Computed values

We ran SG4 on Al incorporated on the W sublattice (Al_W) (next to 6 Se) in orthorhombic NbW3S2Se6 (No. 44) (1 in 6) (remark: doubtful: it includes the strain energy of another functional's geometry) and found that its substitution energy is 2.8 eV. We ran hybrid DFT (HSE06) on a (010) slab of orthorhombic molybdenum diarsenide (No. 36) (11.7 Å film) and found that its D(E) averaged from about 0.2 eV below to about 0.2 eV above E_F is 0.163 states/eV per atom. When the (110) surface of Ta2Nb2CrN5 (I4mm) (6.5 Å film) is calculated with BEEF-vdW (remark: not the ground state; doubtful), the D(E) averaged from about 0.2 eV below to about 0.2 eV above E_F is 0.442 states/eV per atom. When monoclinic thallium iron selenide (TlFeSe2) (No. 12) is calculated with HISS (remark: not the ground state; doubtful), the calculated bandgap energy is 0.0 eV. In experiments on TlFeSe2 (C2/m), the band gap is 0.68 eV (electrical conductivity vs temperature). When a (001) slab of orthorhombic phosphorus pentabromide (No. 57) (8.4 Å film) is calculated with HISS+SOC (remark: doubtful: it includes the strain energy of another functional's geometry), the specific surface energy is 0.1 J/m². We ran DFT (r2SCAN) on Au14CuGe (Amm2) and found that its D(E) averaged from about 0.4 eV below to about 0.4 eV above E_F is 0.308 states/eV per atom. When a neutral Sn monovacancy (V_Sn) in orthorhombic intermetallic ScZnSn (No. 62) (24-atom cell) is calculated with DFT (PBEsol), the D(E) averaged from about 0.4 eV below to about 0.4 eV above E_F is 0.570 states/eV per atom. We ran DFT (PBEsol) on a (100) slab of tetragonal strontium manganese rhodium germanide (SrMnRhGe2) (No. 119) (6.2 Å film) and found that its calculated bandgap energy is 0.0 eV. We ran MS1 on monoclinic strontium gallium oxide (SrGa4O7) (No. 15) (remark: doubtful: it includes the strain energy of another functional's geometry) and found that its formation enthalpy is -2.2 eV atom⁻¹. We ran PBEsol+DMFT on orthorhombic intermetallic Co3Ni (No. 59) and found that its largest paramagnetic-state d-shell local moment at long times is 0.826 μ_B, its largest equal-time local magnetic moment of any d shell is 1.623 μ_B and its quasiparticle mass enhancement is 2.267. When Y2RhZn6 (P-3m1) is calculated with hybrid DFT (HSE06), the calculated bandgap energy is 0.0 eV. When the (010) surface of MgCd2STe2 (Imm2) (19.9 Å film) is calculated with DFT (r2SCAN), the calculated bandgap energy is 1.8 eV. When Pb incorporated on the Cu sublattice (Pb_Cu) in velikite (Cu2HgSnS4) (1 in 8) is calculated with DFT (PBEsol), the substitution energy is 1.2 eV. When monoclinic WMo3S2Te6 (No. 6) is calculated with r²SCAN+SOC, the D(E) averaged from about 0.4 eV below to about 0.4 eV above E_F is 0.304 states/eV per atom. When Sn substituting for S in 1T-VS2 (P-3m1) (1 in 18) is calculated with HSE06+D3(BJ) (remark: doubtful: it includes the strain energy of another functional's geometry), the substitution energy is 0.3 eV. When tetragonal intermetallic Hf8AgAu7In8 (No. 115) (far pair) is calculated with PBE0, the calculated largest gap near E_F is 1.144 eV and the calculated energy gap between occupied and unoccupied states is 1.144 eV. When In substituting for Sr in cubic SrTiO3 (Pm-3m) (1 in 8) is calculated with hybrid DFT (HSE06), the calculated largest gap near E_F is 1.145 eV, the calculated energy gap between occupied and unoccupied states is 1.048 eV, the total spin moment m_s of the cell is 1 μ_B and the largest on-site spin moment is 0.540 μ_B. Experimentally, undoped SrTiO3 (Pm-3m) has a band gap of 3.2 eV (powder, photoelectrochemical photocurrent spectrum). When a neutral C-on-N antisite defect (C_N) (site 2 of 2) in monoclinic Hf7TiC6N2 (No. 8) (32-atom cell) is calculated with rMS-RPBEl, the D(E) averaged from about 0.4 eV below to about 0.4 eV above E_F is 0.142 states/eV per atom. We ran DFT (PBEsol) on Co incorporated on the Fe sublattice (Co_Fe) in D019 Fe3Ge (No. 194) (1 in 18) and found that its unit-cell parameter a is 5.046 Å, its cell parameter along the c axis is 4.141 Å, its ⟨d⟩ from the doped site to its 12 NNs is 2.523 Å and its change in average atomic volume is -0.256 %. When triclinic InGa7P2As6 (No. 1) is calculated with hybrid DFT (HSE06), the calculated largest gap near E_F is 1.219 eV and the calculated energy gap between occupied and unoccupied states is 1.219 eV. When Sb incorporated on the S sublattice (Sb_S) (site 2 of 3) in enargite (Cu3AsS4) (1 in 16) is calculated with hybrid DFT (HSE06), the substitution energy is 2.1 eV. We ran SevenNet-l3i5 (machine-learned potential) on tetragonal intermetallic Fe4Pt2Ni (No. 107) and found that its average volume per atom is 12 Å³ per atom. We ran DFT (PBEsol) on S incorporated on the O sublattice (S_O) (site 1 of 4) in monoclinic MgNiP2O7 (No. 5) (1 in 21) and found that its total spin moment m_s of the cell is 6 μ_B and its largest on-site spin moment is 1.631 μ_B. When a neutral native Zr interstitial (Zr_i) in tetragonal zirconium gallium silicide (Zr4GaSi) (No. 97) (24-atom cell) is calculated with DFT (r2SCAN), the maximum host-atom displacement is 0.515 Å. We ran MS-PBEl on H substituting for O (site 1 of 3) in Mg3V2O8 (Cmce) (1 in 16) and found that its total spin moment m_s of the cell is 1 μ_B and its largest on-site spin moment is 0.905 μ_B. When the (010) surface of HfPd6Zn5 (Cmmm) (12.0 Å film) is calculated with HSE12 (remark: doubtful), the D(E) averaged from about 0.2 eV below to about 0.2 eV above E_F is 0.362 states/eV per atom. We ran hybrid DFT (HSE06) on monoclinic BaAg2SiSe2Te2 (No. 5) and found that its unit-cell parameter a is 10.23 Å, its unit-cell parameter b is 8.566 Å, its cell parameter along the c axis is 7.273 Å, its density is 5.563 g/cm^3, its average nearest-neighbor distance is 2.580 Å and its conventional unit-cell parameter β is 131.9 °. We ran r²SCAN+D3(BJ) on a (11-20) slab of rhombohedral barium gold phosphide (Ba2AuP) (No. 166) (4.6 Å film) (remark: doubtful: it includes the strain energy of another functional's geometry) and found that its specific surface energy is 0.6 J/m². We ran DFT (r2SCAN) on As incorporated on the N sublattice (As_N) in rhombohedral lanthanum aluminum nitride (La3AlN) (No. 166) (1 in 7) and found that its unit-cell parameter a is 7.328 Å, its cell parameter along the c axis is 8.969 Å, its ⟨d⟩ from the doped site to its 6 NNs is 2.829 Å and its change in average atomic volume is 4.832 %. We ran rev-vdW-DF2 on a (110) slab of cubic titanium manganese cobalt germanide (TiMnCoGe) (No. 216) (6.1 Å film) and found that its work function φ is 4.6 eV. When a neutral C vacancy (site 5 of 5) in Ti2Zr2MoC5 (R3m) (40-atom cell, from the pure elements) is calculated with DFT (r2SCAN), the energy of formation is 0.2 eV. When Pd3Bi3Sb (R-3) is calculated with DFT (r2SCAN), the D(E) averaged from about 0.4 eV below to about 0.4 eV above E_F is 0.455 states/eV per atom.